| formula | space group | case | observed | method | remark | result |
|---|---|---|---|---|---|---|
| Ru₂BaSrO₆ | Fm3̄m | - | - | PBEsol+U | - | density of electronic states g(E) within roughly 0.2 eV on either side of the Fermi level 0.548 states/eV per atom; degree of spin polarisation around E_F 10.03 %; largest atomic spin magnetic moment 1.180 Bohr magnetons |
| B2 AlIr | Pm3̄m | - | - | revPBE | doubtful | density of electronic states g(E) within roughly 0.2 eV on either side of the Fermi level 0.289 states/eV per atom |
| NbTaO₅ | P2₁/m | - | - | PBE0@PBE | - | calculated minimum direct energy gap 4.662 eV |
| W₂AgGdO₈ | C2/m | - | - | PBE+U | - | average volume per atom 13.6 Å³/atom |
| Ga₅InAs₃Sb₃ | Cm | - | - | GGA-PBEsol | - | calculated band gap 0.00 eV |
| GaAlIn₂S₆ | P1 | - | - | r²SCAN | doubtful | m_h* (harmonic average over directions) 1.024 m₀ |
| 1T-HfSe₂ | P3̄m1 | - | - | optB88-vdW | - | average volume per atom 25.4 Å³/atom |
| Au₃Pt₄ | R3m | +1% uniaxial strain along [0001] | - | DFT-LDA | doubtful | strain energy 0.732 meV atom⁻¹ |
| Hf3Ge3N8 | R-3m | - | - | GGA-PBE | - | average volume per atom 12.0 Å³/atom |
| MoZrLi₂O₆ | R3 | - | - | AM05+U | - | m_h* (harmonic average over directions) 2.132 m₀ |
| GeSiO₄ | Cmmm | +3% uniaxial strain along [010] | - | GW (G0W0 from LDA) | - | calculated band gap 5.16 eV |
| SnSiO4 | C2 | +3% biaxial strain in the (100) plane | - | HSE06@PBE | - | calculated band gap 3.96 eV |
| 4H-ZnS | P63mc | - | ZnS (F-43m): highest zone-centre phonon 277 cm⁻¹ (Raman scattering at room temperature) | GGA-PBEsol | without LO-TO splitting | ω_max(Γ) 338 cm-1 |
| MoNBr | Cmmm | at 6 GPa | - | GGA-PBEsol | - | density of electronic states g(E) within roughly 0.2 eV on either side of the Fermi level 0.725 states/eV per atom |
| Ga₄PAs₂Sb | Pmm2 | - | - | HSE | - | calculated band gap 1.12 eV |
| GaAlN2 | P3m1 | +3% biaxial strain in the (0001) plane, other dimensions held | - | GGA-PBE | - | mean distance to the closest neighbouring atom 1.957 Å; minimum distance from Al to its nearest neighbors 1.925 Å; longest Al bond length in the first coordination shell 1.970 Å |